Calculations on β-GaS [P63/mmc] (-0.75% uniaxial strain along [11-20]) with r2SCAN+D3(BJ) yield a volume per atom of 21 Å³/atom. When unstrained GaS (P63/mmc) is measured, the volume is 21.57 Å³/atom (diffraction).
With r2SCAN+rVV10, we obtain for HfMo3Se2Te6 [P3m1] a volume per atom of 26 Å³/atom.